Computed values

compound; symmetry; case; observed; method; remark; result
In2Ga2SSe3; Pm; -; -; HSE06+D3; -; mean electron effective mass 0.18 electron masses
MoZn6; Fm-3m; -; -; vdW-DF-cx; -; "density of states within about 0.2 eV of the Fermi level 0.718 states/eV per atom; shear modulus (Hill average) 51.47 GPa; Young's modulus (Hill average) 134.1 GPa; elastic constant C11 150.5 GPa; elastic constant C12 94.41 GPa; elastic constant C44 77.26 GPa"
LaYTa2O8; C2; +2% biaxial strain in the (001) plane; -; PBEsol; doubtful; mean electron effective mass 1.31 electron masses
SnGeO4; Cmmm; -; -; vdW-DF-C09; -; hole mass (harmonic mean over directions) 1.348 m_e
Mg2TaN3; C2/c; +1.5% uniaxial strain along [010]; -; HSE06; -; "lattice constant a 9.420 Å; lattice constant b 6.245 Å; lattice constant c 5.648 Å; density 6.131 g/cm³; mean distance to the nearest neighbour 2.010 Å; shortest distance from N to its first shell of neighbours 1.921 Å"
chalcopyrite MgSiAs2; I-42d; shear strain of +2.25% between the [100] and [001] directions; -; PBEsol; -; "onset of strong absorption (10 per μm) 2.143 eV; reflectance at 589 nm 40.59 %; refractive index at 589 nm 4.480; extinction coefficient at 589 nm 0.367; refractive index at 193 nm 1.262; extinction coefficient at 193 nm 2.528"
NaInSnTe4; I-4; -; -; HSE06; -; volume 39 Å³ per atom
Ni3In4Sn; P4mm; -; -; r2SCAN; -; "lattice constant a 3.120 Å; lattice constant c 14.92 Å; density 8.620 g/cm³; mean distance to the nearest neighbour 2.761 Å; shortest distance from Sn to its first shell of neighbours 2.724 Å; longest distance from Sn to its first shell of neighbours 2.724 Å"
Ca2Au2Cu3; C2/m; +1.2% axial strain in the [001] direction; -; r2SCAN; -; "density of states within about 0.2 eV of the Fermi level 0.296 states/eV per atom; energy relative to the unstrained cell 0.521 meV/atom; uniaxial stress, positive in tension 0.756 GPa"
Cs2TlPO4; Imm2; -; -; PBEsol; -; mean electron effective mass 0.87 electron masses
Cu3IrCd8; Pm-3m; -; -; r2SCAN; -; bulk modulus 71 GPa
PdO2F2; P-1; -; -; rev-vdW-DF2; -; volume 13 Å³ per atom
WPd4; I4/m; -; -; SCAN; doubtful: the average over energy may be far from the value at the Fermi level itself, and can even change the other way; density of states within about 0.2 eV of the Fermi level 0.678 states/eV per atom
Fe2B; I4/mcm; ε_biax = +1.2% in the (001) plane; unstrained Fe2B (tetragonal CuAl2-type, I4/mcm): ordered moment = 1.9 μB (for Fe); r²SCAN+rVV10; -; "density of states within about 0.2 eV of the Fermi level 0.477 states/eV per atom; spin polarisation near the Fermi level -54.82 %; largest spin moment on one atom 2.459 μB"
NpAl3; Pm-3m; +3% axial strain in the [110] direction; -; PBEsol; not the ground state; calculated band gap 0.0 eV
Mg2In2S3Te2; P-3m1; -; -; rSCAN; -; hole mass (harmonic mean over directions) 0.300 m_e